Relaxed structures from a DFT study of interstitial Mo in CdTe (F-43m)

They can include metastable forms and reference structures, such as a clean host or a free molecule. Learned potentials proposed many of the starting structures, and made any amorphous part.

A periodic cell (Cd27MoTe27, charge +2, net moment 4 μB), relaxed in HSE06:
55
Lattice="9.7754 0 -9.7754 0 9.7754 -9.7754 9.7754 9.7754 0" pbc="T T T"
Cd 16.336 16.28 -19.451
Cd 13.008 13.084 -19.422
Te 11.439 11.335 -17.893
Te 17.883 17.997 -17.896
Te 14.688 14.652 -17.641
Cd 9.922 13.083 -16.315
Cd 19.438 16.286 -16.341
Te 11.335 8.023 -14.661
Te 14.659 11.161 -14.668
Mo 14.66 14.581 -14.668
Te 17.63 14.65 -14.698
Te 14.672 18.229 -14.655
Te 8.233 11.53 -14.648
Te 11.696 14.655 -14.636
Cd 9.758 9.757 -13.114
Cd 6.523 6.874 -13.024
Cd 12.969 12.658 -12.961
Cd 19.406 13.08 -13.013
Cd 9.888 16.286 -12.986
Te 14.633 14.65 -11.688
Te 11.376 4.826 -11.39
Te 17.883 11.334 -11.439
Te 8.177 14.698 -11.38
Te 11.441 17.997 -11.433
Te 14.653 8.022 -11.349
Te 8.202 8.193 -11.346
Te 11.331 11.273 -11.328
Te 4.906 11.53 -11.325
Cd 16.318 13.083 -9.906
Cd 12.991 16.28 -9.876
Cd 9.775 0.017 -9.776
Cd 9.781 6.455 -9.771
Cd 6.429 9.756 -9.792
Cd 13.124 9.756 -9.756
Cd 9.776 13.069 -9.775
Te 8.172 4.826 -8.165
Te 4.894 8.022 -8.206
Te 11.357 8.19 -8.2
Te 8.22 11.271 -8.225
Te 14.646 11.528 -8.225
Te 11.373 14.698 -8.172
Cd 6.584 0.262 -6.577
Cd 3.206 9.575 -6.567
Cd 6.583 12.656 -6.591
Cd 3.24 3.326 -6.53
Cd 6.544 6.462 -6.536
Cd 13.044 6.89 -6.514
Cd 9.797 9.755 -6.436
Te 4.887 4.888 -4.889
Te 8.212 8.024 -4.894
Te 11.32 11.527 -4.903
Cd 3.196 0.261 -3.194
Cd 6.537 3.327 -3.245
Cd 3.232 6.463 -3.24
Cd 6.566 9.577 -3.212

A periodic cell (Cd27MoTe27, charge +1, net moment 5 μB), relaxed in HSE06:
55
Lattice="9.7754 0 -9.7754 0 9.7754 -9.7754 9.7754 9.7754 0" pbc="T T T"
Te 11.43 11.434 -17.957
Te 14.681 14.65 -17.944
Te 17.97 17.953 -17.949
Te 11.391 8.13 -14.741
Te 8.178 11.429 -14.719
Te 14.709 11.499 -14.71
Te 11.416 14.713 -14.715
Te 17.969 14.669 -14.665
Te 14.703 17.934 -14.699
Cd 6.55 6.56 -13.066
Mo 13.159 9.678 -13.078
Cd 9.754 9.803 -13.079
Cd 13.059 13.178 -13.064
Te 11.448 11.433 -11.454
Te 8.208 14.645 -11.466
Te 11.448 4.906 -11.431
Te 8.187 8.157 -11.436
Te 4.926 11.41 -11.444
Te 17.959 11.439 -11.43
Te 14.71 14.711 -11.42
Te 11.44 17.947 -11.436
Te 14.786 8.104 -11.349
Cd 6.562 3.305 -9.802
Cd 9.821 6.546 -9.808
Cd 3.302 6.584 -9.806
Cd 6.543 9.792 -9.824
Cd 13.09 9.8 -9.765
Cd 9.786 13.094 -9.75
Cd 6.679 16.178 -9.698
Te 8.185 4.921 -8.183
Te 4.93 8.177 -8.165
Te 11.448 8.161 -8.185
Te 8.205 11.378 -8.19
Te 14.714 11.432 -8.18
Te 11.483 14.665 -8.184
Cd 9.807 3.3 -6.559
Cd 6.563 6.549 -6.551
Cd 3.297 9.826 -6.582
Cd 6.664 13.115 -6.63
Cd 9.749 16.219 -6.631
Cd 6.538 0.025 -6.543
Cd 3.318 3.269 -6.523
Cd 13.076 6.56 -6.546
Cd 9.845 9.79 -6.528
Te 4.936 4.911 -4.92
Te 8.175 8.178 -4.923
Te 11.456 11.415 -4.915
Cd 3.303 0.015 -3.291
Cd 0.07 3.267 -3.277
Cd 6.54 3.264 -3.302
Cd 3.313 6.512 -3.276
Cd 9.811 6.579 -3.29
Cd 6.589 9.82 -3.288
Cd 3.294 3.26 -0.053
Cd 0.047 0.041 -0.047

A periodic cell (Cd27MoTe27, net moment 2 μB), relaxed in HSE06:
55
Lattice="9.7754 0 -9.7754 0 9.7754 -9.7754 9.7754 9.7754 0" pbc="T T T"
Cd 9.776 9.778 -19.542
Cd 13.044 13.163 -19.309
Cd 16.319 16.185 -19.341
Te 11.446 11.322 -17.877
Te 17.877 18.008 -17.873
Te 14.773 14.588 -17.561
Cd 10.016 13.165 -16.281
Cd 19.34 16.173 -16.317
Te 17.569 14.584 -14.76
Te 11.282 7.954 -14.677
Te 14.67 10.915 -14.671
Mo 14.65 14.916 -14.672
Te 14.673 18.687 -14.65
Te 8.299 11.601 -14.639
Te 11.759 14.597 -14.557
Cd 6.346 6.991 -13.205
Cd 9.738 9.727 -13.107
Cd 13.071 12.568 -13.073
Cd 12.993 6.464 -12.994
Cd 19.319 13.154 -13.032
Cd 9.98 16.182 -13
Te 14.56 14.589 -11.757
Te 11.365 4.809 -11.364
Te 8.128 8.126 -11.428
Te 11.361 11.232 -11.369
Te 17.879 11.315 -11.443
Te 11.444 18.012 -11.445
Te 14.67 7.959 -11.286
Te 4.91 11.598 -11.252
Te 8.207 14.697 -11.339
Cd 16.289 13.16 -10.009
Cd 13.003 16.179 -9.983
Cd 9.777 6.503 -9.773
Cd 6.446 9.726 -9.817
Cd 9.78 12.971 -9.783
Cd 13.104 9.734 -9.743
Te 4.875 7.955 -8.271
Te 14.637 11.597 -8.3
Te 8.187 4.808 -8.187
Te 8.199 11.224 -8.204
Te 11.337 14.694 -8.211
Te 11.425 8.135 -8.133
Cd 6.655 0.433 -6.654
Cd 3.218 3.345 -6.559
Cd 6.555 6.462 -6.56
Cd 3.176 9.468 -6.599
Cd 6.502 12.566 -6.496
Cd 9.813 9.726 -6.446
Cd 13.208 7.018 -6.345
Te 4.885 4.885 -4.89
Te 8.265 7.955 -4.881
Te 11.25 11.595 -4.916
Cd 6.555 3.345 -3.218
Cd 6.601 9.467 -3.177
Cd 3.115 0.432 -3.119

A periodic cell (Cd27MoTe27, charge +6), relaxed in HSE06:
55
Lattice="9.7754 0 -9.7754 0 9.7754 -9.7754 9.7754 9.7754 0" pbc="T T T"
Te 14.683 14.609 -17.95
Te 11.483 11.347 -17.933
Te 17.908 17.8 -17.936
Te 11.414 8.079 -14.651
Te 14.689 11.355 -14.732
Te 17.924 14.605 -14.718
Te 8.139 11.348 -14.573
Te 11.547 14.831 -14.516
Te 14.504 17.785 -14.52
Cd 6.893 6.574 -13.054
Cd 9.831 9.688 -13.057
Cd 9.794 3.296 -13.029
Cd 16.206 9.707 -13.036
Cd 13.024 12.667 -13.043
Mo 13.021 16.284 -13.044
Te 14.496 14.812 -11.576
Te 11.539 17.788 -11.569
Te 17.9 11.359 -11.517
Te 11.405 4.858 -11.432
Te 14.629 8.089 -11.444
Te 11.342 11.353 -11.373
Te 8.118 14.605 -11.371
Te 8.191 8.188 -11.32
Te 4.96 11.437 -11.326
Cd 13.045 9.707 -9.861
Cd 12.996 3.295 -9.812
Cd 9.819 6.448 -9.826
Cd 16.225 6.517 -9.837
Cd 9.763 13.019 -9.777
Cd 6.555 9.801 -9.73
Cd 9.491 0.237 -9.528
Cd 6.793 2.943 -9.509
Cd 3.24 6.576 -9.418
Te 11.312 8.201 -8.218
Te 8.136 11.445 -8.154
Te 14.566 11.359 -8.17
Te 8.152 4.918 -8.143
Te 4.964 8.185 -8.099
Te 11.362 14.607 -8.145
Cd 13.044 6.592 -6.91
Cd 6.774 0.237 -6.794
Cd 9.501 2.925 -6.787
Cd 9.726 9.81 -6.573
Cd 3.278 3.297 -6.503
Cd 6.465 6.447 -6.477
Cd 0.041 6.511 -6.482
Cd 3.225 9.69 -6.464
Cd 6.507 13.022 -6.536
Te 8.079 8.201 -4.989
Te 11.323 11.437 -4.978
Te 4.867 4.857 -4.883
Cd 3.255 0.445 -3.263
Cd 6.479 3.293 -3.284
Cd 3.25 6.468 -3.268
Cd 9.366 6.59 -3.244

A periodic cell (Cd27MoTe27, charge +4, net moment 2 μB), relaxed in DD-RSH-CAM:
55
Lattice="9.7754 0 -9.7754 0 9.7754 -9.7754 9.7754 9.7754 0" pbc="T T T"
Te 11.483 11.391 -17.908
Te 14.689 14.622 -17.943
Te 17.919 17.834 -17.925
Cd 13.032 9.723 -16.231
Te 14.695 11.374 -14.697
Te 17.937 14.626 -14.696
Te 11.415 8.108 -14.649
Te 8.16 11.39 -14.577
Te 14.571 17.833 -14.575
Te 11.521 14.778 -14.547
Cd 6.788 6.545 -13.033
Cd 9.835 9.72 -13.028
Cd 13.039 12.783 -13.028
Mo 13.036 16.327 -13.031
Te 17.906 11.388 -11.493
Te 14.554 14.778 -11.516
Te 11.497 17.836 -11.493
Te 11.411 4.871 -11.419
Te 14.648 8.106 -11.423
Te 4.937 11.423 -11.354
Te 11.373 11.373 -11.37
Te 8.132 14.623 -11.374
Te 8.179 8.188 -11.348
Cd 9.824 6.502 -9.828
Cd 13.034 9.716 -9.835
Cd 9.774 13.03 -9.766
Cd 6.551 9.81 -9.738
Cd 9.561 0.218 -9.564
Cd 6.723 3.047 -9.571
Cd 3.267 6.545 -9.503
Te 11.35 8.181 -8.184
Te 14.58 11.385 -8.162
Te 8.145 4.954 -8.147
Te 4.944 8.191 -8.106
Te 8.15 11.433 -8.142
Te 11.38 14.626 -8.13
Cd 13.034 6.541 -6.786
Cd 6.733 0.219 -6.728
Cd 9.572 3.054 -6.717
Cd 3.256 3.298 -6.481
Cd 0.043 6.507 -6.477
Cd 6.469 6.505 -6.465
Cd 9.749 9.803 -6.547
Cd 6.52 13.031 -6.523
Te 4.879 4.871 -4.879
Te 8.116 8.182 -4.941
Te 11.359 11.421 -4.937
Cd 3.263 0.285 -3.258
Cd 0.036 3.298 -3.27
Cd 3.258 6.493 -3.261
Cd 9.512 6.541 -3.255
Cd 6.46 9.717 -3.264
Cd 6.481 3.301 -3.249
Cd 3.26 3.298 -0.039
Cd 6.474 6.505 -0.045

A periodic cell (Cd27MoTe27, charge +3, net moment 3 μB), relaxed in DD-RSH-CAM:
55
Lattice="9.7754 0 -9.7754 0 9.7754 -9.7754 9.7754 9.7754 0" pbc="T T T"
Cd 16.3 16.251 -19.433
Te 11.409 11.363 -17.903
Te 14.643 14.603 -17.895
Te 17.931 17.902 -17.899
Cd 9.789 12.985 -16.282
Cd 13.058 16.284 -16.26
Cd 19.534 16.263 -16.256
Cd 16.257 19.52 -16.282
Cd 16.296 13.036 -16.24
Te 11.391 8.133 -14.656
Te 8.166 11.334 -14.669
Te 14.658 11.368 -14.655
Te 11.428 14.604 -14.668
Te 14.661 17.895 -14.655
Te 17.922 14.637 -14.649
Cd 13.03 19.514 -13.06
Cd 9.753 3.27 -13.023
Cd 12.928 6.479 -13.029
Cd 9.773 9.745 -12.972
Cd 16.309 9.822 -13.016
Cd 6.504 12.861 -13.028
Cd 13.077 13.035 -13.008
Cd 9.88 16.248 -13.018
Cd 16.294 16.281 -13.027
Te 14.785 7.966 -11.516
Te 8.002 14.729 -11.537
Te 11.392 4.842 -11.365
Te 8.149 8.11 -11.39
Te 4.865 11.328 -11.372
Te 17.943 11.376 -11.38
Te 14.675 14.639 -11.393
Te 11.41 17.9 -11.385
Te 11.423 11.376 -11.154
Cd 13.272 9.546 -9.983
Cd 9.566 13.235 -9.962
Cd 6.53 3.271 -9.792
Cd 9.78 6.54 -9.768
Cd 6.565 9.743 -9.764
Cd 3.249 12.982 -9.755
Cd 13.056 16.26 -9.789
Cd 0.016 9.758 -9.745
Te 8.186 4.842 -8.15
Te 4.878 8.13 -8.152
Te 14.445 11.378 -8.159
Te 11.419 8.356 -8.129
Te 8.382 11.372 -8.113
Mo 11.397 11.36 -8.147
Te 11.4 14.417 -8.141
Cd 6.515 6.478 -6.623
Cd 3.254 9.756 -6.511
Cd 3.459 3.445 -6.314
Cd 9.568 9.541 -6.274
Te 11.388 11.378 -5.102
Te 8.03 7.963 -4.764
Te 5.02 4.962 -4.75

A periodic cell (Cd27MoTe27, charge +2, net moment 4 μB), relaxed in DD-RSH-CAM:
55
Lattice="9.7754 0 -9.7754 0 9.7754 -9.7754 9.7754 9.7754 0" pbc="T T T"
Cd 13.01 13.089 -19.418
Cd 16.332 16.274 -19.447
Te 11.441 11.336 -17.892
Te 17.881 17.996 -17.895
Te 14.687 14.653 -17.633
Cd 9.926 13.088 -16.313
Cd 19.433 16.28 -16.339
Te 11.334 8.019 -14.662
Te 14.659 11.171 -14.668
Mo 14.66 14.585 -14.668
Te 17.622 14.651 -14.698
Te 14.672 18.221 -14.655
Te 8.236 11.536 -14.649
Te 11.704 14.656 -14.636
Cd 9.757 9.757 -13.118
Cd 6.535 6.88 -13.012
Cd 12.957 12.65 -12.95
Cd 19.402 13.085 -13.015
Cd 9.892 16.28 -12.989
Te 14.633 14.651 -11.696
Te 11.378 4.822 -11.391
Te 17.881 11.335 -11.44
Te 8.175 14.703 -11.382
Te 11.443 17.996 -11.434
Te 14.655 8.019 -11.348
Te 8.214 8.202 -11.334
Te 11.318 11.263 -11.316
Te 4.905 11.535 -11.323
Cd 16.316 13.088 -9.91
Cd 12.994 16.274 -9.881
Cd 9.775 0.016 -9.776
Cd 9.78 6.448 -9.771
Cd 6.426 9.755 -9.793
Cd 13.127 9.756 -9.756
Cd 9.776 13.074 -9.775
Te 8.171 4.822 -8.164
Te 4.893 8.018 -8.207
Te 11.345 8.199 -8.212
Te 8.232 11.261 -8.237
Te 14.648 11.533 -8.227
Te 11.374 14.703 -8.171
Cd 6.584 0.263 -6.577
Cd 3.207 9.574 -6.566
Cd 6.593 12.649 -6.602
Cd 3.24 3.326 -6.53
Cd 6.544 6.46 -6.536
Cd 13.032 6.897 -6.526
Cd 9.797 9.755 -6.433
Te 4.887 4.889 -4.889
Te 8.213 8.02 -4.893
Te 11.318 11.532 -4.902
Cd 3.196 0.262 -3.195
Cd 6.537 3.328 -3.245
Cd 3.231 6.461 -3.24
Cd 6.565 9.576 -3.214

A periodic cell (Cd27MoTe27, charge +1, net moment 5 μB), relaxed in DD-RSH-CAM with forces of up to 0.11 eV/Å left:
55
Lattice="9.7754 0 -9.7754 0 9.7754 -9.7754 9.7754 9.7754 0" pbc="T T T"
Te 11.428 11.437 -17.959
Te 14.68 14.65 -17.943
Te 17.97 17.954 -17.949
Te 11.392 8.126 -14.743
Te 8.176 11.431 -14.721
Te 14.713 11.499 -14.712
Te 11.414 14.716 -14.716
Te 17.969 14.669 -14.665
Te 14.703 17.934 -14.699
Cd 6.55 6.559 -13.067
Mo 13.155 9.684 -13.078
Cd 9.749 9.803 -13.08
Cd 13.059 13.181 -13.064
Te 8.209 14.644 -11.467
Te 11.446 4.905 -11.428
Te 14.788 8.103 -11.35
Te 8.186 8.156 -11.434
Te 4.926 11.41 -11.444
Te 11.445 11.435 -11.45
Te 17.961 11.442 -11.427
Te 14.711 14.713 -11.418
Te 11.44 17.948 -11.436
Cd 6.562 3.306 -9.801
Cd 9.82 6.545 -9.807
Cd 3.302 6.584 -9.806
Cd 6.543 9.792 -9.824
Cd 13.091 9.8 -9.758
Cd 9.787 13.092 -9.751
Cd 6.676 16.18 -9.701
Te 8.186 4.921 -8.183
Te 4.931 8.177 -8.166
Te 11.446 8.16 -8.184
Te 8.206 11.378 -8.19
Te 14.716 11.435 -8.178
Te 11.484 14.665 -8.184
Cd 9.806 3.3 -6.56
Cd 6.564 6.547 -6.553
Cd 3.296 9.827 -6.589
Cd 6.662 13.112 -6.628
Cd 9.751 16.219 -6.63
Cd 6.538 0.024 -6.543
Cd 3.317 3.269 -6.524
Cd 13.077 6.559 -6.546
Cd 9.845 9.79 -6.528
Te 4.938 4.911 -4.923
Te 8.175 8.177 -4.925
Te 11.456 11.415 -4.914
Cd 3.303 0.015 -3.291
Cd 0.07 3.267 -3.278
Cd 6.54 3.263 -3.301
Cd 3.313 6.504 -3.275
Cd 9.81 6.579 -3.289
Cd 6.596 9.821 -3.287
Cd 3.295 3.26 -0.053
Cd 0.046 0.039 -0.047

A periodic cell (Cd27MoTe27, net moment 2 μB), relaxed in DD-RSH-CAM:
55
Lattice="9.7754 0 -9.7754 0 9.7754 -9.7754 9.7754 9.7754 0" pbc="T T T"
Cd 9.776 9.777 -19.542
Cd 13.044 13.168 -19.305
Cd 16.318 16.18 -19.338
Te 11.446 11.324 -17.877
Te 17.876 18.008 -17.871
Te 14.768 14.593 -17.555
Cd 10.019 13.17 -16.281
Cd 19.337 16.168 -16.316
Te 17.562 14.588 -14.755
Te 11.279 7.95 -14.677
Te 14.67 10.913 -14.671
Mo 14.651 14.909 -14.671
Te 14.673 18.691 -14.65
Te 8.303 11.606 -14.639
Te 11.766 14.602 -14.562
Cd 6.351 6.994 -13.2
Cd 9.737 9.726 -13.109
Cd 13.066 12.563 -13.068
Cd 12.992 6.463 -12.994
Cd 19.316 13.159 -13.032
Cd 9.982 16.177 -13.001
Te 14.565 14.594 -11.764
Te 11.366 4.804 -11.364
Te 8.135 8.127 -11.421
Te 11.354 11.227 -11.362
Te 17.879 11.316 -11.443
Te 11.445 18.011 -11.446
Te 14.671 7.955 -11.283
Te 8.205 14.702 -11.34
Te 4.91 11.604 -11.248
Cd 16.289 13.164 -10.013
Cd 13.003 16.174 -9.987
Cd 9.777 6.498 -9.773
Cd 6.444 9.724 -9.819
Cd 9.78 12.974 -9.783
Cd 13.106 9.733 -9.742
Te 4.874 7.951 -8.274
Te 14.637 11.602 -8.304
Te 8.185 4.804 -8.185
Te 8.206 11.219 -8.211
Te 11.338 14.699 -8.21
Te 11.418 8.136 -8.139
Cd 6.658 0.438 -6.657
Cd 3.218 3.345 -6.559
Cd 6.555 6.461 -6.56
Cd 3.174 9.464 -6.601
Cd 6.508 12.561 -6.501
Cd 9.814 9.725 -6.444
Cd 13.203 7.021 -6.349
Te 4.885 4.886 -4.89
Te 8.268 7.95 -4.88
Te 11.246 11.601 -4.916
Cd 6.555 3.345 -3.218
Cd 6.603 9.463 -3.175
Cd 3.113 0.437 -3.116

A periodic cell (Cd27MoTe27, charge +6), relaxed in DD-RSH-CAM:
55
Lattice="9.7754 0 -9.7754 0 9.7754 -9.7754 9.7754 9.7754 0" pbc="T T T"
Te 14.685 14.604 -17.951
Te 11.485 11.348 -17.932
Te 17.907 17.797 -17.936
Te 11.414 8.079 -14.652
Te 14.69 11.354 -14.735
Te 17.926 14.602 -14.721
Te 8.139 11.349 -14.571
Te 11.553 14.842 -14.507
Te 14.497 17.782 -14.51
Cd 6.906 6.577 -13.054
Cd 9.833 9.688 -13.056
Cd 9.795 3.293 -13.03
Cd 16.205 9.705 -13.038
Cd 13.023 12.658 -13.044
Mo 13.022 16.285 -13.048
Te 14.488 14.826 -11.584
Te 11.551 17.781 -11.579
Te 17.899 11.36 -11.519
Te 11.407 4.857 -11.434
Te 14.63 8.086 -11.445
Te 11.339 11.353 -11.37
Te 8.117 14.6 -11.37
Te 8.194 8.194 -11.315
Te 4.962 11.439 -11.323
Cd 13.043 9.705 -9.861
Cd 12.996 3.293 -9.813
Cd 9.82 6.446 -9.828
Cd 9.763 13.018 -9.776
Cd 6.554 9.803 -9.729
Cd 9.51 0.218 -9.548
Cd 6.772 2.965 -9.53
Cd 3.24 6.578 -9.405
Te 11.308 8.203 -8.219
Te 8.137 11.445 -8.154
Te 14.563 11.36 -8.169
Te 8.15 4.922 -8.143
Te 4.969 8.19 -8.095
Te 11.359 14.604 -8.142
Cd 13.045 6.592 -6.918
Cd 6.755 0.219 -6.775
Cd 9.518 2.944 -6.77
Cd 9.726 9.81 -6.573
Cd 3.277 3.295 -6.502
Cd 6.462 6.445 -6.475
Cd 0.041 6.508 -6.482
Cd 3.226 9.689 -6.463
Cd 6.507 13.02 -6.537
Te 8.076 8.202 -4.993
Te 11.322 11.438 -4.981
Te 4.865 4.856 -4.88
Cd 3.256 0.453 -3.262
Cd 6.479 3.292 -3.284
Cd 3.249 6.469 -3.269
Cd 9.356 6.591 -3.243
Cd 6.45 6.511 -0.062

A periodic cell (Cd27MoTe27, charge +6), relaxed in DD-RSH-CAM:
55
Lattice="9.7754 0 -9.7754 0 9.7754 -9.7754 9.7754 9.7754 0" pbc="T T T"
Te 14.679 14.612 -17.955
Te 11.472 11.354 -17.932
Te 17.907 17.805 -17.938
Cd 13.015 9.719 -16.242
Te 11.404 8.083 -14.659
Te 14.671 11.369 -14.712
Te 17.92 14.608 -14.711
Te 8.14 11.353 -14.584
Te 11.51 14.814 -14.565
Te 14.525 17.819 -14.539
Cd 16.211 9.728 -13.05
Cd 9.782 3.285 -13.046
Cd 6.8 6.553 -13.048
Cd 9.829 9.718 -13.042
Cd 13.024 12.795 -13.043
Mo 13.023 16.284 -13.047
Te 17.897 11.362 -11.509
Te 14.534 14.799 -11.53
Te 11.526 17.819 -11.547
Te 11.407 4.845 -11.437
Te 14.637 8.089 -11.437
Te 11.362 11.368 -11.391
Te 8.124 14.607 -11.38
Te 8.185 8.17 -11.339
Te 4.949 11.419 -11.337
Cd 13.03 9.73 -9.855
Cd 13.016 3.287 -9.801
Cd 9.817 6.472 -9.823
Cd 9.768 13.031 -9.775
Cd 6.553 9.801 -9.726
Cd 9.543 0.18 -9.584
Cd 6.719 3.011 -9.583
Cd 3.244 6.551 -9.505
Te 11.334 8.177 -8.216
Te 8.14 11.427 -8.152
Te 14.573 11.364 -8.169
Te 8.146 4.912 -8.147
Te 4.943 8.168 -8.097
Te 11.366 14.613 -8.137
Cd 13.038 6.561 -6.813
Cd 6.72 0.181 -6.742
Cd 9.566 2.995 -6.72
Cd 9.73 9.801 -6.576
Cd 3.255 3.286 -6.511
Cd 0.028 6.49 -6.491
Cd 6.468 6.471 -6.479
Cd 6.502 13.031 -6.539
Te 8.087 8.177 -4.968
Te 11.332 11.417 -4.968
Te 4.864 4.844 -4.88
Cd 3.254 0.356 -3.262
Cd 6.493 3.285 -3.269
Cd 3.249 6.494 -3.27
Cd 9.469 6.565 -3.249
Cd 6.46 6.491 -0.054

A periodic cell (Cd27MoTe27, charge +1, net moment 5 μB), relaxed in HSE06 with forces of up to 0.10 eV/Å left:
55
Lattice="9.7754 0 -9.7754 0 9.7754 -9.7754 9.7754 9.7754 0" pbc="T T T"
Te 14.788 14.711 -17.975
Te 11.436 11.358 -17.888
Te 17.988 17.924 -17.848
Mo 13.151 13.113 -16.25
Cd 13.087 16.31 -16.272
Cd 6.539 9.777 -16.246
Cd 9.757 13.015 -16.243
Te 11.419 8.095 -14.617
Te 14.724 11.303 -14.602
Te 8.181 11.369 -14.613
Te 17.948 14.626 -14.633
Te 11.39 14.683 -14.581
Te 14.712 17.884 -14.632
Cd 6.562 6.495 -13
Cd 9.806 9.744 -12.991
Cd 3.32 9.773 -13.026
Cd 6.541 13.013 -13.007
Cd 13.067 12.995 -12.964
Te 11.447 4.863 -11.365
Te 8.183 8.106 -11.371
Te 14.672 8.142 -11.388
Te 4.938 11.366 -11.37
Te 11.431 11.367 -11.373
Te 17.981 11.428 -11.363
Te 8.196 14.613 -11.378
Te 14.704 14.627 -11.388
Te 11.494 17.909 -11.362
Cd 3.32 13.019 -9.785
Cd 9.777 19.491 -9.805
Cd 6.541 3.253 -9.726
Cd 3.305 6.461 -9.74
Cd 9.819 6.501 -9.743
Cd 6.562 9.741 -9.747
Cd 13.069 9.781 -9.722
Cd 9.824 13.002 -9.728
Te 8.19 4.866 -8.118
Te 4.932 8.098 -8.132
Te 11.448 8.115 -8.12
Te 8.182 11.363 -8.123
Te 14.701 11.388 -8.107
Te 11.441 14.629 -8.116
Cd 3.302 3.25 -6.484
Cd 0.041 6.465 -6.481
Cd 6.548 6.483 -6.488
Cd 3.29 9.652 -6.483
Cd 9.844 9.776 -6.498
Cd 6.592 12.999 -6.494
Te 4.928 4.862 -4.854
Te 8.189 8.128 -4.895
Te 11.455 11.383 -4.862
Cd 0.068 3.256 -3.249
Cd 3.297 6.482 -3.232
Cd 9.741 6.61 -3.134
Cd 6.666 9.698 -3.14
Cd 6.687 6.644 -0.08

A periodic cell (Cd27MoTe27, charge +1, net moment 5 μB), relaxed in DD-RSH-CAM with forces of up to 0.12 eV/Å left:
55
Lattice="9.7754 0 -9.7754 0 9.7754 -9.7754 9.7754 9.7754 0" pbc="T T T"
Te 14.787 14.71 -17.971
Te 11.432 11.356 -17.893
Te 17.988 17.924 -17.85
Mo 13.144 13.102 -16.251
Cd 13.087 16.319 -16.272
Cd 6.541 9.777 -16.248
Cd 9.753 13.016 -16.242
Te 11.419 8.095 -14.617
Te 14.728 11.305 -14.6
Te 8.18 11.368 -14.612
Te 17.95 14.627 -14.631
Te 11.393 14.686 -14.581
Te 14.714 17.886 -14.63
Cd 6.562 6.495 -12.999
Cd 9.806 9.743 -12.992
Cd 3.318 9.772 -13.026
Cd 6.542 13.015 -13.006
Cd 13.066 12.994 -12.957
Cd 9.746 16.381 -12.913
Te 11.446 4.865 -11.367
Te 8.183 8.105 -11.371
Te 14.674 8.142 -11.388
Te 4.939 11.365 -11.371
Te 11.429 11.365 -11.371
Te 17.981 11.427 -11.363
Te 8.195 14.615 -11.378
Te 14.705 14.627 -11.387
Te 11.493 17.909 -11.362
Cd 3.32 13.019 -9.792
Cd 9.779 19.493 -9.803
Cd 6.542 3.253 -9.726
Cd 3.304 6.462 -9.74
Cd 9.818 6.5 -9.743
Cd 6.561 9.74 -9.747
Cd 13.071 9.78 -9.723
Cd 9.822 13.005 -9.729
Te 8.188 4.866 -8.118
Te 4.932 8.097 -8.132
Te 11.447 8.117 -8.123
Te 8.184 11.361 -8.125
Te 14.702 11.388 -8.107
Te 11.44 14.629 -8.116
Cd 3.302 3.251 -6.484
Cd 0.04 6.466 -6.483
Cd 6.548 6.484 -6.486
Cd 3.289 9.651 -6.483
Cd 9.843 9.774 -6.497
Cd 6.601 12.998 -6.494
Te 4.928 4.862 -4.854
Te 8.189 8.128 -4.894
Te 11.455 11.383 -4.862
Cd 0.068 3.255 -3.248
Cd 3.299 6.484 -3.231
Cd 6.663 9.702 -3.143
Cd 6.68 6.638 -0.073
